Calculated properties

| Formula | Symmetry | System | Functional | Remark | Result | measured |
|---|---|---|---|---|---|---|
| Bi2P2Te3 | R-3m, No. 166 | keeping the Bi2P2Se3 lattice | RPBE | - | density of states within about 0.2 eV of the Fermi level 0.455 states/eV per atom | - |
| ordered Mo0.5W0.5Te2 | C2/m, No. 12 | ε_[010] = +2.4%, uniaxial | LDA | - | hole mass (harmonic mean over directions) 1.232 m_e | - |
| Ag3In3SnSb | Pm, No. 6 | - | r2SCAN | - | shortest distance from Sb to its first shell of neighbours 2.826 Å; longest distance from Sb to its first shell of neighbours 2.985 Å | - |
| SnVH3 | Cmcm, No. 63 | - | optB88-vdW | - | net magnetic moment 0.30 μB per atom | - |
| GaTe | F-43m, No. 216 | - | LDA | - | volume 32.9 Å³ per atom | GaTe (C2/m): volume = 29.94 Å³/atom (diffraction) |
| simple cubic Bi | Pm-3m, No. 221 | - | r2SCAN | doubtful | mean Fermi velocity 17.94 10⁵ m/s | - |
| ordered HfRuAs0.5P0.5 | P-6, No. 174 | (0001) biaxial strain, ε = +1% | LDA | - | computed band gap 0.00 eV | - |
| PtNiGeSi | P21/m, No. 11 | (100) biaxial strain, ε = -2.25% | PBE | - | volume 14.3 Å³ per atom | - |